TaSiC2 (space group P63mc)
functional: MACE-MPA-0 (machine-learned potential)
remark: without LO-TO splitting
ω_max(Γ): 621 cm-1

NbNiSi (space group F-43m)
functional: r²SCAN
remark: without LO-TO splitting
ω_max(Γ): 302 cm-1

Fe3In2 (space group R-3m)
functional: PET-OMat-S (machine-learned potential)
remark: without LO-TO splitting
ω_max(Γ): 249 cm-1

Ag2AuSn (space group Pmm2)
functional: MACE-MPA-0 (machine-learned potential)
remark: without LO-TO splitting
ω_max(Γ): 129 cm-1

3R-MoTe2
functional: rev-vdW-DF2
remark: without LO-TO splitting
ω_max(Γ): 280 cm-1
observed: MoTe2 (P63/mmc): highest zone-centre phonon 290 cm⁻¹ (micro-Raman)

Cs2I6Sn double perovskite
functional: PBEsol
remark: without LO-TO splitting
ω_max(Γ): 158 cm-1

GaInSSe (space group P3m1)
functional: PBE+D3(BJ)
remark: without LO-TO splitting
ω_max(Γ): 304 cm-1

H8MgY2, atomically thin sheet
functional: r²SCAN
remark: without LO-TO splitting
ω_max(Γ): 1742 cm-1

2H-SZn, -0.5% biaxial strain in the (0001) plane
functional: PBE
remark: without LO-TO splitting
ω_max(Γ): 323 cm-1
observed: unstrained SZn (F-43m): highest zone-centre phonon 277 cm⁻¹ (Raman scattering at room temperature)

CdSe2Sn (space group P-6m2)
functional: LDA
remark: without LO-TO splitting
ω_max(Γ): 169 cm-1

Sr2RuSnO6 (space group Fm-3m)
functional: MACE-MPA-0 (machine-learned potential)
remark: without LO-TO splitting
ω_max(Γ): 766 cm-1

rock salt CTa (space group Fm-3m)
functional: PET-OMat-S (machine-learned potential)
remark: without LO-TO splitting
ω_max(Γ): 518 cm-1

Co4GeSn (space group P-6m2)
functional: MACE-MPA-0 (machine-learned potential)
remark: without LO-TO splitting
ω_max(Γ): 290 cm-1

Cr6N2RhRu (space group P4/mmm)
functional: SevenNet-l3i5 (machine-learned potential)
remark: without LO-TO splitting
ω_max(Γ): 810 cm-1

2H-SiC (space group P63mc)
functional: GFN1-xTB (tight binding)
remark: without LO-TO splitting
ω_max(Γ): 712 cm-1
observed: SiC (3-layer polytype, F-43m): highest zone-centre phonon 795 cm⁻¹ (Raman)

gamma′-GaNi3, on the lattice of Ni3Si
functional: PBE
remark: without LO-TO splitting
ω_max(Γ): 312 cm-1

Mo6NdTe8 (space group R-3)
functional: PET-OMat-S (machine-learned potential)
remark: without LO-TO splitting
ω_max(Γ): 276 cm-1

InGaTe2 (space group R3m)
functional: r²SCAN+rVV10
remark: without LO-TO splitting
ω_max(Γ): 249 cm-1

NbP (space group I4_1md)
functional: PBE
remark: without LO-TO splitting
ω_max(Γ): 381 cm-1
observed: highest zone-centre phonon 389.2 cm⁻¹ (non-centrosymmetric body-centred tetragonal (NbAs type), single crystal, 300 K, polarized micro-Raman)

AgCoSn2 (space group P-3m1)
functional: MACE-MPA-0 (machine-learned potential)
remark: without LO-TO splitting
ω_max(Γ): 193 cm-1

Al2Ru (space group I4/mmm), +1% biaxial strain in the (001) plane, other dimensions held
functional: PBEsol
remark: without LO-TO splitting
ω_max(Γ): 443 cm-1

I6PbTi (space group R3)
functional: PBE+D3(BJ)
remark: without LO-TO splitting
ω_max(Γ): 184 cm-1

BrNZr, atomically thin sheet
functional: PET-OMat-S (machine-learned potential)
remark: without LO-TO splitting
ω_max(Γ): 620 cm-1

GaN2Y (space group R-3m)
functional: PET-MAD-S 1.6 (machine-learned potential)
remark: without LO-TO splitting
ω_max(Γ): 626 cm-1

InN3Sc2 (space group I4/mmm), -2.25% uniaxial strain along [001], other dimensions held
functional: SevenNet-0 (machine-learned potential)
remark: without LO-TO splitting
ω_max(Γ): 559 cm-1

Pb2SeTe (space group R-3m)
functional: PBE
remark: without LO-TO splitting
ω_max(Γ): 118 cm-1

rutile F2Fe, +0.5% uniaxial strain along [001]
functional: SevenNet-0 (machine-learned potential)
remark: without LO-TO splitting
ω_max(Γ): 367 cm-1
observed: unstrained F2Fe (P42/mnm): highest zone-centre phonon 494 cm⁻¹ (Raman)

zircon-type O4PY
functional: PBEsol
remark: without LO-TO splitting
ω_max(Γ): 1037 cm-1
observed: highest zone-centre phonon 1058 cm⁻¹ (Raman)

TiNbCN (space group P4/mmm)
functional: PET-MAD-S 1.6 (machine-learned potential)
remark: without LO-TO splitting
ω_max(Γ): 541 cm-1

PbSi4 (space group R3m)
functional: PET-OMat-S (machine-learned potential)
remark: without LO-TO splitting
ω_max(Γ): 464 cm-1

C12CdMg (space group P6/mmm)
functional: PET-OMAD-S (machine-learned potential)
remark: without LO-TO splitting
ω_max(Γ): 1425 cm-1

HgMg3S3Se (space group P3m1)
functional: PBE
remark: without LO-TO splitting
ω_max(Γ): 359 cm-1